Crystal & Space group & Case & Theory & Remark & Result & experiment \\
\hline
ordered Sn0.125Ge0.625Si0.25 & P3m1 & thallium atom occupying a tin lattice site (TlSn), 1 in 4 & PBE & - & near-Fermi-level density of states (DOS, window half-width ≈ 0.4 eV) 0.102 states/eV per atom & - \\
ZrVAs2Cl2 & Pm & nanosheet, 2 layers & PBE+D3(BJ) & - & cleavage energy 0.47 J/m² & - \\
ZrSi2GeO8 & P2/m & - & rigid-ion Morse (force field) & - & volume per atom 9.7 Å3/atom & - \\
ordered Hf0.25Zr0.75O2 & Pmm2 & vanadium atom occupying a zirconium lattice site (site 2 of 2), 1 in 6 & PBE & - & total spin moment m_s of the cell 1 μB; maximum local spin moment 0.721 μB & - \\
silver bromide & F-43m & - & r2SCAN+D4 & - & volume per atom 30.0 Å3/atom & AgBr (Fm-3m): volume 24.07 Å³/atom (diffraction) \\
Co3Ge2(11-20) surface & P-6m2 & 7.9 Å film & r2SCAN+rVV10 & - & near-Fermi-level density of states (DOS, window half-width ≈ 0.2 eV) 0.723 states/eV per atom; spin polarization near the Fermi level -34.10 %; maximum local spin moment 1.714 μB & - \\
ordered Hf0.5Zr0.5O2(010) surface & Pc & 5.0 Å film & PBEsol & - & calculated electronic band gap 3.45 eV & - \\
stishovite (SiO2) & P42/mnm & (100) surface, 4.2 Å film & PBE0@PBE & - & ionisation energy 10.67 eV & SiO2 (amorphous): ionisation energy 9.4 eV \\
Ba2AsSbO6 & P4/mmm & - & PBE+D3(BJ) & - & near-Fermi-level density of states (DOS, window half-width ≈ 0.4 eV) 0.104 states/eV per atom & - \\
PbGeSSe(010) surface & Pmn21 & 11.5 Å film & HSE06@PBE & - & electron affinity 2.68 eV & - \\
Hf2CSn MAX phase & P63/mmc & zirconium atom occupying a hafnium lattice site (ZrHf), 25% Zr & MS2 & - & near-Fermi-level density of states (DOS, window half-width ≈ 0.4 eV) 0.349 states/eV per atom & - \\
L10 NiFe(110) surface & - & 5.2 Å film & PBEsol & - & total magnetic moment per atom 1.74 Bohr magnetons per atom & - \\
Mg2PtAg & P4/mmm & (110) surface, 6.6 Å film & PBEsol & - & γ_surf 1.17 J/m² & - \\
chalcopyrite Ga0.5Al0.5P & - & indium atom occupying an aluminum lattice site (InAl), 1 in 8 & PBEsol & - & substitutional energy 0.86 eV & - \\
Hg3Cd2SeTe4 & Cm & - & Stillinger-Weber (force field) & - & Debye temperature (elastic) 162.8 K & - \\
HfTaSi & Amm2 & - & PBEsol & doubtful: it includes the strain energy of another functional's geometry & formation energy per atom -0.37 eV atom⁻¹ & - \\